{"formula": "Al1 Nb2 Ta1 W4", "sg": "P4/mmm", "case": "biaxially strained by +3.6% in the (110) plane, cell otherwise fixed", "xc": "DFT (r2SCAN)", "calculated band gap [eV]": 0.00}
{"formula": "Al1 In2 P3", "sg": "Imm2", "xc": "PBE0@PBE", "calculated band gap [eV]": 2.70}
{"formula": "Mo1 O9 Te2", "sg": "Cmmm", "xc": "DFT (PBE)", "calculated band gap [eV]": 0.00}
{"formula": "As3N5", "sg": "Imm2", "case": "on the lattice of P3N5", "xc": "DFT (PBEsol)", "calculated band gap [eV]": 1.95}
{"formula": "Be1 In1 P1", "sg": "P4/nmm", "xc": "DFT (LDA)", "calculated band gap [eV]": 0.00}
{"formula": "ZnO", "sg": "P42/mnm", "xc": "DFT (r2SCAN)", "calculated band gap [eV]": 1.19, "observed": "ZnO (phase not stated): band gap 3.37 eV (direct, bulk, approximate)"}
{"formula": "Br1 Cs4 I3", "sg": "Im-3m", "case": "under 3 GPa pressure", "xc": "DFT (PBE)", "calculated band gap [eV]": 4.04}
{"formula": "Mg3 Pd2", "sg": "P-3m1", "xc": "DFT (PBE)", "calculated band gap [eV]": 0.00}
{"formula": "Ge4 Se1 Sn4 Te7", "sg": "Cm", "case": "-1.5% biaxial strain parallel to (100)", "xc": "DFT (PBEsol)", "remark": "doubtful: the gap is so narrow that the bands may be crossed or inverted", "calculated band gap [eV]": 0.05}
{"formula": "Ge1 Ni1 Pt1 Si1", "sg": "Pmn21", "case": "[100]–[010] shear strain: +2.25%", "xc": "DFT (r2SCAN)", "calculated band gap [eV]": 0.00}
{"formula": "Co7Ge2Si2", "sg": "P3m1", "case": "+2% biaxial strain in the (10-10) plane", "xc": "DFT (LDA)", "calculated band gap [eV]": 0.00}
{"formula": "Mg1 O2 Zn1", "sg": "R3m", "case": "-1.6% biaxial strain parallel to (0001)", "xc": "GLLB-SC", "calculated band gap [eV]": 3.80, "observed": "Mg1 O2 Zn1 (alloy, P63mc): band gap 4.5 eV (film)"}
{"formula": "Ba1 Bi2 Ca2", "sg": "Cmc21", "xc": "hybrid DFT (HSE06)", "remark": "doubtful: the step to a band edge, which was taken from another method's bands, may not hold here", "calculated band gap [eV]": 0.26}
{"formula": "AgCd2AlTe4", "sg": "Pm", "xc": "hybrid DFT (HSE06)", "calculated band gap [eV]": 1.05}
{"formula": "Ga1 In4 Sb5", "sg": "R3m", "xc": "PBE+D3(BJ)", "calculated band gap [eV]": 0.00, "observed": "Ga0.2In0.8Sb (alloy, F-43m): band gap 0.23 eV (polycrystal, 300 K, electrical and optical)"}
{"formula": "cubic Sr2ZnMoO6", "case": "under 4.5 GPa pressure", "xc": "r2SCAN+rVV10", "calculated band gap [eV]": 2.35, "observed": "Sr2ZnMoO6 (I4/m) at ambient pressure: band gap 2.7 eV (powder, diffuse reflectance)"}